{"formula": "TaW3N4", "sg": "C2", "case": "neutral C interstitial, 24-atom cell", "xc": "LAK", "density of states within about 0.4 eV of the Fermi level [states/eV per atom]": 0.350}
{"formula": "GaS", "case": "sheet", "xc": "HSE06+D3(BJ)", "electron affinity [eV]": 3.4}
{"formula": "calcium diantimonide", "case": "(010) thin film, ~9 Å thick, outermost Ca replaced by Ba", "xc": "GGA-PBE", "mean distance to the nearest neighbour [Å]": 3.046, "height between the outermost atoms [Å]": 7.437, "distance from a replaced site to the nearest atom of the rest of the film [Å]": 3.466}
{"formula": "Pd2GeSi", "sg": "No. 26", "xc": "GGA-PBE", "formation energy [eV/atom]": -0.5}
{"formula": "Ca2AgGe", "sg": "No. 38", "xc": "PET-OMAD-S (machine-learned potential)", "lowest optical phonon at the zone centre (negative if imaginary) [cm⁻¹]": 99.99}
{"formula": "Cd2SeTe (11-20)", "sg": "No. 160", "case": "4.5 Å thick", "xc": "LDA", "ionization potential [eV]": 5.7}
{"formula": "PbCdI4", "sg": "No. 156", "case": "Au incorporated on the Cd sublattice, 1 out of 4", "xc": "PBE+D3(BJ)", "lattice constant a [Å]": 4.359, "lattice constant c [Å]": 13.90, "mean distance from the doped site to its 6 nearest neighbours [Å]": 3.017, "change in volume per atom [%]": -0.147}
{"formula": "ditantalum carbide (001)", "sg": "No. 227", "case": "6.6 Å thick", "xc": "GGA-PBE", "work function [eV]": 4.1}
{"formula": "NiPt3O8", "sg": "P-3m1", "xc": "GGA-PBE", "electron effective mass [m_e]": 1.91}
{"formula": "Na8Se3S", "sg": "No. 221", "xc": "WC", "remark": "doubtful: it includes the strain energy of another functional's geometry", "energy of mixing from Na2S and Na2Se in the Fm-3m structure [meV/atom]": 2.967}
{"formula": "Fe2CoNi", "sg": "P4/mmm", "xc": "GGA-PBEsol", "volume [Å³/atom]": 11}
{"formula": "SnSi2Ge3", "sg": "No. 156", "case": "Bi incorporated on the Sn sublattice, 1 out of 4", "xc": "GGA-PBEsol", "density of states within about 0.4 eV of the Fermi level [states/eV per atom]": 0.167}
{"formula": "antifluorite diiridium phosphide (111)", "case": "12.9 Å thick", "xc": "rev-vdW-DF2", "density of states within about 0.2 eV of the Fermi level [states/eV per atom]": 0.402}
{"formula": "PbSi4C5", "sg": "R3m", "case": "neutral Si vacancy (site 2 of 4), 30-atom cell", "xc": "GGA-PBE", "mean outward shift of the defect site's first shell of neighbours [Å]": -0.770, "largest shift of a host atom [Å]": 2.262}
{"formula": "Ti4Si3Ge", "sg": "No. 69", "xc": "GGA-PBE", "remark": "doubtful: it includes the strain energy of another functional's geometry", "formation energy [eV/atom]": -0.5}
{"formula": "Co4Sb3AsS4", "sg": "No. 146", "xc": "MS2", "remark": "doubtful: it includes the strain energy of another functional's geometry", "energy of mixing from CoSbS and CoAsS in the P213 structure [meV/atom]": 19.05}
{"formula": "orthorhombic PtSi", "sg": "Pnma", "case": "(001) surface, 11.8 Å film", "xc": "PW91", "remark": "doubtful: it includes the strain energy of another functional's geometry", "surface energy [J/m2]": 1.5}
{"formula": "boron nitride", "sg": "No. 42", "case": "nanosheet, 5-layer stack", "xc": "rev-vdW-DF2", "cleavage energy [J/m2]": 0.3}
{"formula": "TlGaSeTe", "sg": "No. 160", "case": "nanosheet, 2-layer stack", "xc": "PBE+D3(BJ)", "work function [eV]": 4.5}
{"formula": "Al2GaB3N3P3 (10-10)", "sg": "No. 157", "case": "9.6 Å thick", "xc": "PBE+D3(BJ)", "ionization potential [eV]": 5.3}
{"formula": "Mn3Ge (0001)", "sg": "No. 194", "case": "8.2 Å thick", "xc": "GGA-PBEsol", "work function [eV]": 4.7}
{"formula": "hafnium titanate (100)", "sg": "No. 119", "case": "5.8 Å thick", "xc": "GGA-PBEsol", "mean distance to the nearest neighbour [Å]": 1.888, "distance between the film's outermost nuclei [Å]": 4.796, "shortest distance between two atoms [Å]": 1.741}
{"formula": "InGaSe2", "sg": "No. 8", "case": "nanosheet, layer count 1", "xc": "HSE06@PBE", "electron affinity [eV]": 3.9}
{"formula": "MgZnCd2O4", "sg": "Pm", "xc": "r²SCAN", "formation energy [eV/atom]": -1.7}
{"formula": "epsilon-tantalum(III) nitride (10-11)", "sg": "No. 189", "case": "7.3 Å thick", "xc": "GGA-PBEsol", "mean distance to the nearest neighbour [Å]": 2.034, "distance between the film's outermost nuclei [Å]": 6.578, "shortest distance between two atoms [Å]": 1.978}
{"formula": "LaYNb2O8", "sg": "No. 5", "xc": "r²SCAN", "bulk modulus [GPa]": 132}
{"formula": "delta-titanium(III) nitride", "experiment": "volume 9.51 Å³/atom (diffraction)", "xc": "GGA-PBE", "volume [Å³/atom]": 10}
{"formula": "Hf3Zr2N5", "sg": "No. 12", "case": "neutral Zr vacancy, 30-atom supercell", "xc": "revPBE", "density of states within about 0.4 eV of the Fermi level [states/eV per atom]": 0.263}
{"formula": "Sr2Ca2Bi2O (100)", "sg": "No. 44", "case": "7.2 Å thick", "xc": "PBE+D3", "work function [eV]": 2.5}
{"formula": "Mo2WO9", "sg": "No. 65", "xc": "r²SCAN", "remark": "doubtful: the gap is so narrow that the bands may be inverted", "hole mass (harmonic mean over directions) [m_e]": 1.836}
{"formula": "HfSnZr2O8", "case": "nanosheet", "xc": "optB88-vdW", "formation energy [eV/atom]": -2.9}
{"formula": "OsSi", "sg": "R3", "case": "neutral Si vacancy (4-fold site), under +1% of biaxial strain in the (111) plane, 32-atom cell", "xc": "GGA-PBE", "remark": "doubtful", "net spin moment of the cell [μB]": 0.264, "largest spin moment on one atom [μB]": 0.062}